Within LDA, Li2AgAuSnS4 [I222] (remark: doubtful) is found to have a hole mass (harmonic mean over directions) of 0.401 m_e. Within r2SCAN+D3(BJ), 3R-WS2 [R3m] (remark: without LO-TO splitting) is found to have a highest zone-center phonon frequency of 439 cm⁻¹. When WS2 (P63/mmc) is measured, the highest zone-centre phonon is 438 cm⁻¹ (at 300 K, by infrared reflectance, on a pressed pellet). Within PBEsol, Ga3PAs2 [P3m1] (+1% uniaxial strain along [0001]) is found to have an energy relative to the unstrained cell of 0.807 meV/atom and a uniaxial stress, positive in tension of 1.397 GPa. InHfSb [P4/nmm] was studied in PET-OMat-S (machine-learned potential), where its elastic constant C44 equals 40.14 GPa and its Poisson's ratio (Hill average) equals 0.387. Within PBEsol, Cr3WSb8 [P422] (-3.6% biaxial strain in the (110) plane) is found to have a volume of 18.9 Å³ per atom. Within r2SCAN, CaFeRuGe2 [I-4m2] is found to have a volume of 17.4 Å³ per atom. Within HSE06, Ca3Mg2Cu2As4 [P-3m1] is found to have a volume of 21.5 Å³ per atom. LiScSeTe [P3m1] was studied in WC, where its volume equals 25.0 Å³ per atom. Within HSE06, BaSrScNbO6 [Cm] ((001)-plane biaxial strain: +1%) is found to have a calculated band gap of 4.30 eV. Within r2SCAN, RhAl [P2/m] is found to have a resistivity at 300 K of 19.2 μΩ cm. Within evGW0@r2SCAN, Ba2CdB2O6 [C2/m] (+2% uniaxial deformation along [010]) is found to have a calculated smallest direct gap of 5.629 eV. Within r2SCAN50, La3YS6 [P3m1] (-1% biaxial strain in the (11-20) plane) is found to have a calculated smallest direct gap of 5.495 eV. Within AM05, SrCaS2 [R-3m] is found to have a formation energy of -2.29 eV per atom. Within PBEsol, CsRb2ReO4 [I-4] (under biaxial strain of +2.4% in the (001) plane, other dimensions fixed) is found to have a static dielectric constant of 11.5. NbMoCu6 [P4/mmm] (in the NbMoAl6 lattice) was studied in SOGGA, where its net magnetic moment equals 0.22 μB per atom. Within WC, ScTi2B6 [P6/mmm] is found to have a density of states within about 0.2 eV of the Fermi level of 0.194 states/eV per atom. Si2GeC [Cm] was studied in r2SCAN, where its density equals 3.677 g/cm³, its mean distance to the nearest neighbour equals 2.028 Å, its lattice constant a equals 12.07 Å, its lattice constant b equals 3.512 Å, its lattice constant c equals 6.044 Å and its β of the conventional cell equals 96.92 °. Within PBEsol, chalcopyrite ZnGeN2 ((001)-plane biaxial strain: +0.5%) (remark: without LO-TO splitting) is found to have a highest zone-center phonon frequency of 742 cm⁻¹. Experiment gives unstrained ZnGeN2 (Pna21) a highest zone-centre phonon of 785.9 cm⁻¹ (single crystal, polarized micro-Raman). Within HISS, Mo6RuCu [Pm-3] is found to have a density of states within about 0.2 eV of the Fermi level of 0.736 states/eV per atom. NbTa2C2 [R-3m] was studied in RPA@r2SCAN, where its formation energy equals -0.70 eV per atom. Within HSE06, KMgCuS2 [P2/c] (pressurized to 4.5 GPa) is found to have a volume of 20.7 Å³ per atom. Within MACE-MPA-0 (machine-learned potential), PtAgCu2 [Fm-3m] is found to have a lowest optical phonon at the zone centre (negative if imaginary) of 115.5 cm⁻¹. Within optB88-vdW, TiTaWAg [P4mm] is found to have a density of states within about 0.2 eV of the Fermi level of 1.016 states/eV per atom and a mean Fermi velocity of 3.261 10⁵ m/s. Within PBEsol, Sc2InAl2N5 [R-3m] is found to have a calculated band gap of 0.81 eV.